Calculations on Li6VCl8 Suzuki phase with r²SCAN+U yield an energy of formation of -2.0 eV/atom.
With HSEsol, we obtain for Cs2PbF6 in P-31m a calculated least direct gap of 5.99 eV, a density of 4.73 g/cm³ and an energy above competing phases of 43 meV/atom.
Calculations on ThSiO4 in I41/a with PBE0 yield a net moment of 0.0 μB/atom.
Calculations on WGa4 in #229 with r2SCAN yield a density of 7.70 g/cm³, an energy above competing phases of -91 meV/atom, a cohesive energy of 3.96 eV/atom and a states at Fermi level of 0.04 per eV per atom.
Calculations on KAg2LaTe4 in #9 with r²SCAN+rVV10 yield a density of 6.36 g/cm³ and a cohesive energy of 3.58 eV/atom.
With derived from G0W0 with the Bethe-Salpeter equation (from r²SCAN), we obtain for CdSnSBr2 in Cmcm a calculated mismatch between the optical gap and 3.1 eV of 0.12 eV.
With r²SCAN+rVV10, we obtain for Cu3Cl4 in #121 a bulk modulus of 31 GPa.
Calculations on Te2Cl (ditellurium chloride) in #12 with r²SCAN+rVV10 yield a calculated least direct gap of 1.05 eV.
With r2SCAN, we obtain for LiBeBO3 in #9 a density of 2.65 g/cm³, an energy above competing phases of 20 meV/atom and a cohesive energy of 6.03 eV/atom.
Calculations on Hf6Re2C7 in P-3m1 (no spin) with r2SCAN yield a density of 13.73 g/cm³, a cohesive energy of 7.87 eV/atom and a states at Fermi level of 0.25 per eV per atom.
With r2SCAN, we obtain for Cu3ZnAsO8 in R-3m a volume of 10 Å³/atom.
Calculations on Li3Be2O2F3 in #164 with r2SCAN yield a volume of 7 Å³/atom.
With r²SCAN+rVV10, we obtain for CsTl2BiBr6 in #4 a density of 5.53 g/cm³ and a cohesive energy of 2.83 eV/atom.
Calculations on CsAuCl6 in R-3m with r²SCAN+rVV10 yield a volume of 29 Å³/atom.
Calculations on CsPbBr3 (cesium lead bromide) in #63 with HSEsol yield a calculated band gap of 3.4 eV.
With r²SCAN+rVV10, we obtain for Ta2NbB4S2 in #156 a net moment of 0.0 μB/atom.
Calculations on EuAuSb in P63/mmc with r2SCAN yield a calculated band gap of 0.0 eV. Experimentally, it has a band gap of 0 eV (metallic, no gap).
Calculations on La2InTe4 in #122 with r²SCAN+rVV10 yield a density of 6.61 g/cm³, an energy above competing phases of 108 meV/atom, a cohesive energy of 4.38 eV/atom and a states at Fermi level of 0.28 per eV per atom.
Calculations on CdFeO3 in #2 with r²SCAN+U yield a net moment of 0.0 μB/atom.
With r2SCAN, we obtain for MnNiSi in #189 a density of 6.50 g/cm³, an energy above competing phases of 6 meV/atom, a cohesive energy of 4.71 eV/atom and a states at Fermi level of 0.24 per eV per atom.
With r2SCAN, we obtain for Zr4AsTe3 in #187 a largest atomic moment of 0.10 μB, a magnetisation of 0.03 T, a size of the spin polarisation at Fermi level of 59 % and a lead of parallel spins over the best other order of 10 meV per magnetic atom.
With PBE, we obtain for Mg2FeWO6 in R3 a calculated band gap of 0.4 eV.
Calculations on CdF2 (cadmium fluoride) in #141 with r²SCAN+D4 yield an energy of formation of -2.4 eV/atom. As measured, CdF2 (Fm-3m) has a formation enthalpy of -700.4 kJ/mol, or -2.42 eV/atom (298 K, fluorine bomb calorimetry).
With PET-MAD, in a cluster expansion on structures that the potential relaxed and DFT didn't, we obtain for Ti2Rh4GaSb in P4/mmm (pair: Ga Sb) a disordering temperature by a learned potential's cluster expansion of 410 K, a temperature of full disorder by a learned potential's cluster expansion of 460 K, a share of antisites at 1000 K by a learned potential's cluster expansion of 50 % and an ordering energy by a learned potential's cluster expansion of 10 meV per atom.
With PBE, we obtain for SrO4 (strontium superoxide) in #139 a net moment of 0.4 μB/atom.
Calculations on CoWCl5 in R3m with r²SCAN+U yield a density of 3.35 g/cm³ and an energy above competing phases of 71 meV/atom.
Calculations on PtInSn in #216 with r2SCAN yield a density of 10.72 g/cm³, a cohesive energy of 4.34 eV/atom and a states at Fermi level of 0.30 per eV per atom.
With r2SCAN, we obtain for Ag2AlBS4 in P2221 an energy of formation of -0.6 eV/atom.
Calculations on Au2SbS2 in C2/m with HSE06 yield a calculated least direct gap of 1.63 eV.
With r²SCANh, we obtain for RbMg8Se8Br in #6 a volume of 28 Å³/atom.
Calculations on MoRe2B in #63 with r2SCAN yield a volume of 13 Å³/atom.
With r2SCAN, we obtain for CaLaH5 in #123 a net moment of 0.0 μB/atom.